Calculated properties

zinc-blende aluminum nitride / GGA-PBE (remark: without LO-TO splitting) / ω_max(Γ): 637 cm-1 [experimental value: AlN (F-43m): highest zone-centre phonon = 646 cm⁻¹ (film, infrared spectroscopic ellipsometry)]